Calculated properties

compound	space group	system	method	remark	highest Γ-point phonon frequency [cm-1]	expt.
Ba4NiZn	P4/mmm	-	PET-OMat-S (machine-learned potential)	without LO-TO splitting	103	-
Au2AgZn	P4/mmm	at 3 GPa	hybrid DFT (HSE06)	without LO-TO splitting	175	-
In2AlGaTe4	P1	-	DFT (PBEsol)	without LO-TO splitting	315	-
C4SiGe5	No. 8	-	DFT (r2SCAN)	without LO-TO splitting	915	-
Cu2CdSnSe3S	Cm	-	DFT (PBEsol)	without LO-TO splitting	305	-
SrHfP2O8	No. 147	-	hybrid DFT (HSE06)	without LO-TO splitting	1237	-
Sr2GeN2F2	No. 164	-	PET-MAD-S 1.6 (machine-learned potential)	without LO-TO splitting	1030	-
BaY2O4	No. 227	-	HISS+SOC	without LO-TO splitting	586	-
KLi2Sb	Amm2	-	DFT (PBEsol)	without LO-TO splitting	432	-
WCr2	No. 227	-	DFT (r2SCAN)	without LO-TO splitting	437	-
LiIrTe2	No. 166	-	BEEF-vdW	doubtful: the result may have an error that comes from the set-up or the analysis; without LO-TO splitting	164	-
InAlBP3	No. 156	-	hybrid DFT (HSE06)	without LO-TO splitting	729	-
PCl3	P-1	-	rVV10	without LO-TO splitting	469	-
cubic V3Si	-	uniaxial strain ε = -1% along [110]	DFT (r2SCAN)	without LO-TO splitting	361	-
BAl4As4Sb	No. 119	-	DFT (r2SCAN)	without LO-TO splitting	562	-
B3Al2P2Sb3	No. 160	-	PET-MAD-S 1.6 (machine-learned potential)	without LO-TO splitting	664	-
Cs2ThBr5I	No. 107	-	DFT (r2SCAN)	without LO-TO splitting	188	-
CdMg2S2Se	R3m	-	PET-OMat-S+D3(BJ) (machine-learned potential)	without LO-TO splitting	344	-
Ba2PdAuP2	No. 187	2 GPa	MACE-MPA-0 (machine-learned potential)	without LO-TO splitting	234	-
GdIr3Pt2	P6/mmm	-	DFT (r2SCAN)	without LO-TO splitting	227	-
CdCuOS	No. 129	ε_biax = +1.5% in the (100) plane	SevenNet-0 (machine-learned potential)	without LO-TO splitting	523	-
Rb2Na2HgAs2	No. 166	at the lattice parameters of K2Na2HgAs2	DFT (r2SCAN)	without LO-TO splitting	258	-
Mg5Se3Te2	No. 44	-	DFT (r2SCAN)	without LO-TO splitting	303	-
La2NiSn3	No. 25	-	DFT (PBEsol)	without LO-TO splitting	265	-
GeBi2Te4	No. 166	uniaxial strain ε = -1.5% along [1-100]	rVV10	without LO-TO splitting	141	unstrained GeBi2Te4 (R-3m): highest zone-centre phonon 152 cm⁻¹ (single crystal, 300 K, Raman scattering)
GaAl5P5As	No. 8	ε_biax = -2% in the (001) plane	DFT (PBEsol)	without LO-TO splitting	451	-
CdSc3O	No. 221	-	MACE-MPA-0 (machine-learned potential)	without LO-TO splitting	365	-
Ba2Ag5LaSe5S	Cm	-	SevenNet-0 (machine-learned potential)	without LO-TO splitting	205	-
In4Se5S	Cm	-1.2% uniaxial strain along [010]	rVV10	without LO-TO splitting	263	-
PbSe2	No. 140	-	vdW-DF3-opt2	without LO-TO splitting	253	-
Mg2CuAlSe4	No. 121	ε_biax = -3% in the (100) plane	hybrid DFT (HSE06)	without LO-TO splitting	366	-
Mg2RuGa3	No. 166	-3% biaxial strain parallel to (0001), zero out-of-plane strain	DFT (r2SCAN)	without LO-TO splitting	351	-